Simulation summary

According to HSE, InAl₃P₄ (P-43m) has a calculated energy band gap of 2.4 eV.
According to HSE, MgMn3O4 (P-43m) has a calculated energy band gap of 2.2 eV.
At the r²SCAN level, Y₇B (C2/m) shows a calculated energy band gap of 0.0 eV.
According to r²SCANh, GaAlO₃ (R3c) has a calculated energy band gap of 5.8 eV. In experiments on GaAlO3 (alloy, R-3c), the band gap is 6.45 eV (film, XPS energy-loss onset).
According to r²SCAN, PdHf2O6 (Pca21) has a calculated energy band gap of 0.6 eV.
According to r²SCAN+U, HfTi2O5 (C2/c) has a calculated energy band gap of 1.1 eV.
At the HSE level, BaZr₂O₅ (Cmmm) shows a calculated energy band gap of 4.3 eV.
At the HSE level, BaI₂ (P4₂/mnm) shows a calculated energy band gap of 4.8 eV.
At the r²SCAN+U level, CoZrRuO₆ (P2₁/c) shows a calculated energy band gap of 0.9 eV.
At the r²SCAN level, Co₂RhSi (Pnma) shows a calculated energy band gap of 0.0 eV.
According to r²SCAN+rVV10, SnAs₂O₅ (P2/c) has a calculated energy band gap of 2.3 eV.
According to HSE, TaNbO₅ (Pmc2₁) has a calculated energy band gap of 3.2 eV.